Simulation summary

RuCoNiSi6 (I4mm) (at 4.5 GPa) was studied in DFT (LDA), where its near-Fermi-level density of states (DOS, window half-width ≈ 0.2 eV) equals 0.358 states/eV per atom.
ScInSi₂O₇ (C2) (external pressure of 12 GPa) was studied in SevenNet-0 (machine-learned potential), where its V/N equals 11.3 A^3/atom.
MoReS₂Se₂ (P6̄m2) ((0001) biaxial strain, ε = -0.5%) was studied in r2SCAN+D3(BJ), where its a equals 3.180 Å, its c-axis length equals 12.75 Å, its crystal density equals 7.502 g/cm³, its average distance from each atom to its closest neighbor equals 2.462 Å, its minimum distance from S to its nearest neighbors equals 2.405 Å and its longest S–X distance (X = first-shell neighbor) equals 2.405 Å.
In2Sc4GaN7 (Imm2) was studied in MACE-MPA-0 (machine-learned potential), where its lowest zone-center optical phonon frequency (negative if imaginary) equals -108.9 cm-1.
Within DFT (LDA), AgO (silver monoxide) (P4₂/mmc) ((001) biaxial strain, ε = +1.6%) is found to have a near-Fermi-level density of states (DOS, window half-width ≈ 0.2 eV) of 0.425 states/eV per atom and an average electron speed at the Fermi level of 3.709 10⁵ m/s.
Li₂Ni₃Ga (R3̄m) was studied in DFT-PBEsol, where its formation enthalpy equals -0.20 eV per atom.
Ti3Sn (Pm-3m) was studied in MS2, where its near-Fermi-level density of states (DOS, window half-width ≈ 0.2 eV) equals 1.262 states/eV per atom and its average electron speed at the Fermi level equals 1.867 10⁵ m/s.
Within HSE06@PBE, SnSi₃C₄ (Cm) is found to have a calculated direct band gap of 3.268 eV.
Within PBE+D3(BJ), MoTaS₂Se₂ (P6̄m2) (at the lattice parameters of MoReS₂Se₂) is found to have an electronic DOS g(E_F) of 0.464 states/eV per atom.
ReMoO₅ (Cc) ((100) biaxial strain, ε = -1%) was studied in MACE-MPA-0 (machine-learned potential), where its strain energy equals 1.818 meV per atom and its mean in-plane normal stress in the tension-positive convention equals -2.470 GPa.
In experiments on LuPO4 (I41/amd) at ambient pressure, the volume is 11.44 Å³/atom (298 K, diffraction). Within DFT-PBEsol, xenotime-type lutetium orthophosphate (external pressure of 15 GPa) is found to have a V/N of 10.6 A^3/atom.
Within optB86b-vdW, K₂Li₈TaNbO₁₀ (P1) ((010) biaxial strain, ε = -0.8%) is found to have a calculated bandgap energy of 4.21 eV.
Within MS2, SnGeSi₂O₈ (C2) is found to have a calculated bandgap energy of 3.90 eV.
MoCoAl2 (P4/mmm) was studied in DFT-PBE, where its V/N equals 13.5 A^3/atom.
In the lab, NbS2 (2H, P63/mmc) shows a band gap of 0 eV (a metal, no gap). Within rVV10, NbS₂ (niobium disulphide) (R3̄m) is found to have a calculated bandgap energy of 0.00 eV.
LaTi₂SbO₆ (Cm) was studied in DFT-PBE, where its near-Fermi-level density of states (DOS, window half-width ≈ 0.2 eV) equals 0.128 states/eV per atom.
Within DFT-r2SCAN, TiWO5 (Amm2) (+1.2% biaxial strain in the (010) plane) is found to have a V/N of 13.1 A^3/atom.
As₂PCl (P3m1) was studied in DFT-HSE06, where its calculated bandgap energy equals 0.00 eV.
Within vdW-DF-cx, Al₂S₃ (aluminium sulphide) (Cc) is found to have an electron effective mass of 0.50 m_e.
Within PBE0, B1 lanthanum phosphide ((001) biaxial strain, ε = +1.2%) (remark: doubtful: the step to a band edge, which was taken from another method's bands, may not hold here) is found to have a calculated bandgap energy of 0.80 eV.
Within DFT-r2SCAN, Mo₃ReS₈ (P6̄m2) (remark: doubtful: it includes the strain energy of another functional's geometry) is found to have a formation enthalpy of -0.82 eV per atom.
Within DFT-PBEsol, Zr3HfO8 (Pmm2) is found to have a V/N of 11.0 A^3/atom.
Within MACE-MPA-0 (machine-learned potential), MnFeCo₂Ni₄ (Pmm2) is found to have a bulk modulus B of 182 GPa.
Within DFT-PBEsol, Tl3Al3P3SbAs2 (P31m) (at 2 GPa) is found to have a V/N of 25.0 A^3/atom.
Within DFT-PBE, Ga3Al2As2Sb3 (R3m) is found to have an a of 4.260 Å, a c-axis length of 52.18 Å, a crystal density of 4.727 g/cm³ and an average distance from each atom to its closest neighbor of 2.575 Å.
HfSSe (P3m1) (-1.5% uniaxial deformation along [0001]) was studied in HSE06@PBE, where its calculated bandgap energy equals 1.37 eV.
In experiments on SnO (P4/nmm), the formation enthalpy is -285.8 kJ/mol (298 K). alpha-SnO (P4/nmm) was studied in MACE-MPA-0 (machine-learned potential) (remark: doubtful: it includes the strain energy of another functional's geometry), where its formation enthalpy equals -1.41 eV per atom.
A two-dimensional (2D) nanosheet of AlCl₃ (aluminum trichloride) (in-plane ε_xx = ε_yy = +1%) was studied in DFT-PBE, where its ionization potential (IP) equals 8.01 eV.
Experimentally, AuBe (P213) has a volume of 12.71 Å³/atom (diffraction). Within DFT-PBE, AuBe (R3̄m) is found to have a V/N of 13.5 A^3/atom.
Within DFT-PBE, Mg₃ZnO₄ (Cmmm) is found to have a calculated direct band gap of 3.202 eV.
Within DFT-PBE, a sheet of InGaSe2 (remark: doubtful) is found to have an ionization potential (IP) of 5.93 eV.
Hf3SnO8 (P-43m) (at 10 GPa) was studied in HSE06@PBE, where its calculated bandgap energy equals 6.01 eV.